How well do first-principles methods describe CaFeF5 (P21/c)?

### Volume
| source | value | notes |
|---|---|---|
| r2SCAN+U | 14.2 Å³/atom | calculated |
| r²SCAN | 14.16 Å³/atom | calculated |
| PBE+U | 14.76 Å³/atom | calculated |
| measured | 14.11 Å³/atom | diffraction |

### Curie-Weiss temperature
| source | value | notes |
|---|---|---|
| r2SCAN+U | -146 K | calculated |
| measured | -202 K | powder, magnetic susceptibility |

### Density
| source | value | notes |
|---|---|---|
| r2SCAN+U | 3.19 g/cm³ | calculated |
| r²SCAN | 3.2 g/cm³ | calculated |
| measured | 3.22 g/cm³ | - |